How well do first-principles methods describe hcp Dy (P63/mmc)?

C33. Calculations give 77 GPa with BLYP, 89.8 GPa with vdW-DF3-opt2, 89.1 GPa with PBEsol, 80.8 GPa with vdW-DF2, 83.1 GPa with PBE, 88.8 GPa with r2SCAN+D3, 87.2 GPa with LAK, 88.9 GPa with PBE+D3, 86.7 GPa with BEEF-vdW, 81.6 GPa with r2SCAN, 92.3 GPa with LDA, 88.6 GPa with MS2, 80.4 GPa with revPBE and 88.6 GPa with rev-vdW-DF2. In the lab it is 78.71 GPa (α, hcp, single crystal, 298 K, adiabatic).

Bulk modulus. Calculations give 42.3 GPa with PBEsol, 41.6 GPa with revTPSS, 42.6 GPa with optB86b-vdW, 40.3 GPa with PBE, 42.4 GPa with BEEF-vdW, 42 GPa with r2SCAN, 42.5 GPa with rev-vdW-DF2, 46.9 GPa with LDA, 43.1 GPa with vdW-DF3-opt2, 38.8 GPa with RPBE, 41.5 GPa with MS2, 42.9 GPa with optB88-vdW, 35.1 GPa with PET-OMat, Reuss's bound at 300 K, on a structure that the potential relaxed and DFT didn't and 40.8 GPa with revPBE+D3. Measurements give 41.1 GPa (adiabatic), 40.5 GPa (CRC handbook value) and 38.4 GPa (298 K, isothermal).

C66. Calculations give 26.4 GPa with PBE+D3, 28.4 GPa with LDA, 23.1 GPa with vdW-DF2, 25.9 GPa with RPBE, 28.7 GPa with LAK, 26 GPa with vdW-DF3-opt2, 25.1 GPa with optB88-vdW, 26.7 GPa with MS2, 26 GPa with r2SCAN, 25.2 GPa with BEEF-vdW, 25.8 GPa with revPBE, 25.3 GPa with PBE, 26.6 GPa with PBEsol and 26.8 GPa with revPBE+D3. In the lab it is 26.4 GPa (hexagonal, single crystal, 4.2 K).

Longitudinal speed of sound. Calculations give 2.94 km/s with optB88-vdW, 2.94 km/s with optB86b-vdW, 2.93 km/s with LDA, 2.97 km/s with vdW-DF2, 2.93 km/s with PBEsol, 2.93 km/s with PBE+D3, 3.01 km/s with revPBE, 2.95 km/s with vdW-DF3-opt2, 3.13 km/s with r2SCAN, 2.89 km/s with BLYP, 3.25 km/s with LAK, 3.02 km/s with RPBE, 2.96 km/s with PBE and 2.92 km/s with revPBE+D3. Experiment gives 2.96 km/s (298 K) and 3.07 km/s.

Young's modulus. Calculations give 63.7 GPa with rev-vdW-DF2, 71 GPa with r2SCAN, 66 GPa with LDA, 63 GPa with PBE, 64.9 GPa with PBEsol, 65.6 GPa with MS2, 63.9 GPa with BEEF-vdW, 65 GPa with vdW-DF-cx, 65.7 GPa with revTPSS, 72.9 GPa with r2SCAN+D3, 66 GPa with revPBE+D3, 64.1 GPa with RPBE, 73.6 GPa with LAK and 64.9 GPa with PBE+D3. In the lab it is 63 GPa (293 K).

Transverse speed of sound. Calculations give 1.7 km/s with vdW-DF3-opt2, 1.69 km/s with vdW-DF2, 1.72 km/s with rVV10, 1.73 km/s with BEEF-vdW, 1.88 km/s with r2SCAN, 1.74 km/s with PBE, 1.7 km/s with PBEsol, 1.73 km/s with revPBE+D3, 1.66 km/s with LDA, 1.71 km/s with AM05, 1.7 km/s with vdW-DF-cx, 1.73 km/s with revTPSS, 1.7 km/s with rev-vdW-DF2 and 1.79 km/s with revPBE. Measurements give 1.78 km/s, 1720 m/s, or 1.72 km/s and 1.733 km/s (293 K).

Lattice constant a. Calculations give 3.654 Å with BLYP, 3.619 Å with PBE, 3.569 Å with optB88-vdW, 3.604 Å with r2SCAN, 3.555 Å with AM05, 3.54 Å with PBEsol, 3.611 Å with BEEF-vdW, 3.587 Å with SCAN, 3.465 Å with LDA, 3.558 Å with optB86b-vdW, 3.562 Å with MS2, 3.676 Å with RPBE, 3.609 Å with rVV10 and 3.543 Å with vdW-DF-cx. Measurements give 3.59 Å (hcp) and 3.57 Å (hcp).